r2SCAN gives the (101) surface of LiPt2Al [I4/mmm] a workfunction of 3.5 eV.

r2SCAN gives the (111) tetragonal FeSi2 surface a workfunction of 4.9 eV. When FeSi2 (Cmce) is measured, the work function is 4.7 eV (film, ultraviolet photoelectron spectroscopy).

r2SCAN gives the (111) TmFePt6 surface [P4/mmm] a workfunction of 4.5 eV.

r2SCAN gives the (11-20) Li5Ni4N4 surface [P-6m2] (spin polarization neglected) a workfunction of 3.6 eV.

r2SCAN predicts that the (10-12) surface of FeCuGa [P63/mmc] has a workfunction of 4.6 eV.

r2SCAN gives the (10-14) TiVN2 surface [R-3m] a workfunction of 2.9 eV.

r2SCAN predicts that the (20-21) LaPd5 surface [P6/mmm] has a workfunction of 4.1 eV.

r2SCAN gives the (0001) Co5Si3 surface [P6_3/mcm] a workfunction of 4.3 eV.

r2SCAN gives the (010) Sc2BiTe surface [Pbcm] a workfunction of 4.1 eV.

r2SCAN gives the (110) surface of ScZrTa3C5 [I4mm] a workfunction of 3.6 eV.

r2SCAN gives the (001) Co2TiIn surface [P4/mmm] a workfunction of 4.1 eV.

r2SCAN gives the (111) D03 Ta3W surface [Fm-3m] a workfunction of 3.9 eV.

r2SCAN predicts that the (0001) Ba2Ni3 surface [P-3m1] has a workfunction of 2.7 eV.

r2SCAN gives the (10-12) FeRu2B surface [P6_3/mmc] a workfunction of 4.8 eV.

PBEsol gives the (001) SmMoRuSi2 surface [I-4m2] a workfunction of 2.8 eV.

r2SCAN predicts that the (310) Ti2Pd2In surface [P4/mbm] has a workfunction of 4.2 eV.

PBEsol predicts that the (221) Li2Pd2H surface [Cmce] has a workfunction of 3.9 eV.

r²SCAN+rVV10 gives the (013) InSn3Sb surface [Imma] a workfunction of 4.5 eV.

r2SCAN predicts that the (101) surface of Cr3Ge [P4/mmm] has a workfunction of 3.9 eV.

r2SCAN predicts that the (11-20) GdCo surface [P6_3/mmc] has a workfunction of 3.6 eV.

r2SCAN predicts that the (112) SmGdCrNiSi4 surface [Pmmn] has a workfunction of 3.8 eV.

r2SCAN predicts that the (010) Ag4TeO5 surface [P-1] has a workfunction of 5.4 eV.

r2SCAN gives the (10-13) NiGa surface [P6/mmm] (spin polarization neglected) a workfunction of 4.5 eV.

r2SCAN predicts that the (20-1) Li4Mn3Ga2Te9 surface [C2] has a workfunction of 5.3 eV.